[r²SCAN] LiScPdGe (space group P4222): DOS within ~0.4 eV of EF = 0.456 states/eV per atom, total energy with respect to the F-43m-ordered phase = 332.5 meV per atom
[r²SCAN] Ga4As3N (space group Pm-3m): formation energy = 0.28 eV atom⁻¹
[PBEsol] YInPb2O7 (space group Imma): formation energy = -1.63 eV atom⁻¹
[HSE06] Cs2NaMnH6 (space group P-3m1), +3% biaxial strain in the (0001) plane (remark: doubtful: the k-points may have missed a band edge, or a crossing of bands): calculated bandgap energy = 2.52 eV
[LDA] MnRh2Sb (space group I4/mmm): formation energy = -0.21 eV atom⁻¹
[PBE0] Mg2CuGaSe4 (space group I-4), at 6 GPa: calculated direct band gap = 3.251 eV
[MACE-MPA-0+D3(BJ) (machine-learned potential)] HfPtSe4 (space group P1), Cm order with 33% unlike pairs: V/N = 22.8 Å3/atom
[PBEsol] BaCdH4F8 (space group F222): formation energy = -2.27 eV atom⁻¹
[LDA] α-lithium oxide: Poisson's ratio (Hill) = 0.167, longitudinal sound speed in the polycrystalline material = 9.322 km s⁻¹, polycrystalline transverse sound velocity = 5.894 km s⁻¹, elastic-constant Debye temperature TD = 972.9 K
[HSE06] IrPt2Cu3 (space group Pmmm): softest optical mode frequency at q = 0 (negative if unstable) = 75.64 cm⁻¹
[revTPSS] Co3Sn2Pd2Ni (space group P-4m2): magnetic moment = 0.56 μB per atom
[PBEsol] Co2MnGa (space group P4/mmm), started as P4/mmm (form 1): longitudinal sound speed in the polycrystalline material = 6.157 km s⁻¹, polycrystalline transverse sound velocity = 3.264 km s⁻¹, elastic-constant Debye temperature TD = 484.6 K [experiment: Co2MnGa (L21 full Heusler, Fm-3m): Debye temperature = 360 K (single crystal, calorimetric, specific heat)]
[r2SCAN+D3(BJ)] TeO2F2 (space group P4/mmm): unit cell dimension a = 3.727 angstrom, density ρ = 3.710 g/cm3, mean NN distance = 1.851 angstrom
[HSE06] K2CaCd2Te4 (space group C2/m): formation energy = -1.08 eV atom⁻¹
[PET-MAD-S 1.6 (machine-learned potential)] Ba4AsS3 (space group Pm-3m): V/N = 34.1 Å3/atom
[LDA] C11H24Cl6In2Te2 (space group P-1): harmonic average of the effective mass of holes over crystal directions = 4.615 mₑ
[r²SCAN] BaOsF6 (space group R-3) (remark: without LO-TO splitting): highest optical phonon frequency at Γ = 624 cm⁻¹
[G0W0+BSE] GaNbF8 (space group Cmmm): binding energy of the first direct exciton = 1.825 eV, refractive index at 589 nm including excitonic effects = 1.508
[BLYP] Pt4NiGa (space group Cmmm), spins ferromagnetic: DOS within ~0.4 eV of EF = 0.818 states/eV per atom, near-EF spin polarization = -14.53 %, max. atomic spin moment ms = 0.472 μB
[r²SCAN] Sn3PtS7Te (space group R3m), +3% uniaxial strain along [0001] (remark: doubtful): effective mass of electrons = 0.54 mₑ
[EAM (force field)] TiAu4 (space group Pnma) (remark: without LO-TO splitting): highest optical phonon frequency at Γ = 189 cm⁻¹
[optB88-vdW] RbKZnTe (space group F-43m), on the lattice of RbKHgTe: harmonic average of the effective mass of holes over crystal directions = 0.577 mₑ, G_Hill = 8.52 GPa, Young's modulus E in the Hill approximation = 21.62 GPa, C11 = 24.80 GPa, C12 = 10.99 GPa
[PET-OMAD-S (machine-learned potential)] greenockite (cadmium sulfide), +1% uniaxial strain along [1-100]: V/N = 24.8 Å3/atom [experiment: unstrained CdS (P63mc): volume = 25.12 Å³/atom (diffraction)]
[LAK] Au2Sn3Pb (space group Pn-3m) (remark: doubtful: it includes the strain energy of another functional's geometry): formation energy = 0.11 eV atom⁻¹
[LDA] FeMoB2 (space group Amm2): DOS within ~0.2 eV of EF = 0.656 states/eV per atom, average Fermi velocity = 2.958 10⁵ m/s, near-EF spin polarization = -24.91 %, max. atomic spin moment ms = 1.532 μB
[optB86b-vdW] La2AlSi2 (space group Immm): DOS within ~0.2 eV of EF = 0.760 states/eV per atom
[SCAN] Be4Hg3S6Se (space group R3m): calculated bandgap energy = 0.50 eV
[r²SCAN] V6RhPd (space group Pm-3): Poisson's ratio (Hill) = 0.303, longitudinal sound speed in the polycrystalline material = 6.718 km s⁻¹, polycrystalline transverse sound velocity = 3.573 km s⁻¹, elastic-constant Debye temperature TD = 499.2 K
[PBEsol+SOC] Mn2Ge (space group P63/mmc), -3% uniaxial strain along [0001]: magnetic moment = 1.24 μB per atom
[PBEsol] UCuP2 (space group I4/mmm), +1.5% biaxial strain in the (001) plane: magnetic moment = 0.38 μB per atom [experiment: unstrained UCuP2 (I4/mmm): saturation moment per atom = 0.245 μB (single crystal, magnetisation)]
[PBEsol] NbWMo2 (space group Fm-3m): V/N = 15.8 Å3/atom
[r²SCAN] CoPtIr2Si5 (space group P3m1): density ρ = 9.729 g/cm3, mean NN distance = 2.358 angstrom, unit cell dimension a = 3.851 angstrom, length of lattice vector c = 10.35 angstrom, ⟨dNN⟩ (Ir site, 8-fold coordination) = 2.482 angstrom